Calculated properties

1. magnesium cadmium zinc oxide Mg2CdZnO4 (P3m1): HSE06+D3(BJ) theoretical widest band gap in the vicinity of the Fermi level 2.302 eV, theoretical HOMO-LUMO gap 2.302 eV
2. calcite-type indium(III) borate, neutral V_{B} center, simulation box of 40 atoms: vdW-DF theoretical widest band gap in the vicinity of the Fermi level 1.664 eV, theoretical HOMO-LUMO gap 0.536 eV; vs expt.: undoped InBO3 (calcite type, R-3c): band gap = 5.3 eV (powder)
3. zinc monoxide (ZnO) (Immm), neutral V_{O} center, 32-atom simulation cell, -1% equibiaxial strain parallel to (110): PBE0@PBE theoretical widest band gap in the vicinity of the Fermi level 2.736 eV, theoretical HOMO-LUMO gap 2.736 eV; vs expt.: undoped ZnO (P63mc): band gap = 3.25 eV (direct)
4. hexagonal lanthanum trichloride, neutral O_{i} center, simulation box of 24 atoms: r2SCAN+rVV10 theoretical widest band gap in the vicinity of the Fermi level 3.747 eV, theoretical HOMO-LUMO gap 3.747 eV; vs expt.: undoped LaCl3 (P63/m): band gap = 7.0 eV
5. ScPb2TaO6 (Amm2), neutral O vacancy (next to 1 Pb, 1 Sc and 1 Ta), 30-atom cell: PBEsol theoretical widest band gap in the vicinity of the Fermi level 1.197 eV, theoretical HOMO-LUMO gap 0.875 eV
6. HfZrSe3S3 (Pm), O_{S} center (site 3 of 3), 1/12 substitution: HSE06@PBE theoretical widest band gap in the vicinity of the Fermi level 0.883 eV, theoretical HOMO-LUMO gap 0.883 eV
7. RbLi2H3 (P-3m1), Mg substituting for Li, 12.5% Mg: r2SCAN theoretical widest band gap in the vicinity of the Fermi level 2.997 eV, theoretical HOMO-LUMO gap 0.000 eV
8. WMoSe2S2 (P-6m2), Cr_{W} center, 1/4 substitution: r2SCAN+rVV10 (remark: doubtful) theoretical widest band gap in the vicinity of the Fermi level 0.543 eV, theoretical HOMO-LUMO gap 0.543 eV; vs expt.: WMoSe2S2 (alloy, P63/mmc): optical gap = 1.74 eV (nanostructure, UV-Vis absorbance)
9. CuPt-ordered Ga2PAs (R3m), neutral V_{As} center, simulation box of 28 atoms: PBE theoretical widest band gap in the vicinity of the Fermi level 0.964 eV, theoretical HOMO-LUMO gap 0.000 eV; vs expt.: undoped GaP0.5As0.5 (alloy, F-43m): band gap = 2.05 eV
10. hafnium zirconium selenide Hf2ZrSe6 (C2/m), neutral Zr_{Hf} center, simulation box of 27 atoms: r2SCAN+D3(BJ) theoretical widest band gap in the vicinity of the Fermi level 0.695 eV, theoretical HOMO-LUMO gap 0.695 eV
11. InGa3Al2N6 (Cm), Mn substituting for Al (site 1 of 2), 16.7% Mn: HSE06 (remark: doubtful) theoretical widest band gap in the vicinity of the Fermi level 1.592 eV
12. WAsBr, P_{As} center in a sheet, in-plane εxx = εyy = +2%, 1/12 substitution: PBEsol theoretical widest band gap in the vicinity of the Fermi level 0.729 eV, theoretical HOMO-LUMO gap 0.729 eV
13. lanthanum yttrium lutetium oxide LaY2LuO6 (Pm), neutral V_{Y} center (4-fold site), simulation box of 30 atoms: r2SCAN+rVV10 theoretical widest band gap in the vicinity of the Fermi level 3.498 eV, theoretical HOMO-LUMO gap 0.000 eV
14. K4Br3Cl (Pm-3m), Se substituting for Br, 1 in 12: HSE06+D3(BJ) theoretical widest band gap in the vicinity of the Fermi level 2.896 eV, theoretical HOMO-LUMO gap 1.636 eV, total magnetization of the cell 1 μB, largest local magnetic moment (spin contribution) 0.513 μB
15. zincblende boron nitride: GFN1-xTB (tight binding) theoretical widest band gap in the vicinity of the Fermi level 9.759 eV, theoretical HOMO-LUMO gap 9.759 eV; vs expt.: band gap = 6.1 eV (cubic)
16. GeSi2N4 (I-42d): r2SCAN theoretical widest band gap in the vicinity of the Fermi level 3.676 eV, theoretical HOMO-LUMO gap 3.676 eV
17. Ge2SiN4 (Cc): HSE06@PBE theoretical widest band gap in the vicinity of the Fermi level 3.682 eV, theoretical HOMO-LUMO gap 3.682 eV
18. layered hexagonal aluminium nitride: PBE theoretical widest band gap in the vicinity of the Fermi level 3.235 eV, theoretical HOMO-LUMO gap 3.235 eV; vs expt.: AlN (wurtzite, P63mc): band gap = 6.2 eV (300 K, direct)
19. Al4PAs3 (Pmm2): PBE0 theoretical widest band gap in the vicinity of the Fermi level 2.723 eV, theoretical HOMO-LUMO gap 2.723 eV
20. ScInSi2O7 (C2): PBEsol0 theoretical widest band gap in the vicinity of the Fermi level 6.163 eV, theoretical HOMO-LUMO gap 6.163 eV
21. Ge3N4 (I-43d), neutral N vacancy, 28-atom cell: PBE0 theoretical widest band gap in the vicinity of the Fermi level 2.032 eV, theoretical HOMO-LUMO gap 0.000 eV
22. CsCaCl3 (Cmmm), under -1.5% of biaxial strain in the (110) plane (on the ordered crystal's own axes): r2SCAN0 theoretical widest band gap in the vicinity of the Fermi level 7.828 eV, theoretical HOMO-LUMO gap 7.828 eV
23. WMoSeTe3 (P3m1), neutral F interstitial, 24-atom cell: PBEsol (remark: doubtful: the moment doesn't fit the electron count, so bands are partly filled on this k-mesh) theoretical widest band gap in the vicinity of the Fermi level 0.279 eV, theoretical HOMO-LUMO gap 0.000 eV
24. CdZnO2 (P3m1), Y substituting for Cd, 1 in 9: PBE theoretical widest band gap in the vicinity of the Fermi level 0.293 eV, theoretical HOMO-LUMO gap 0.000 eV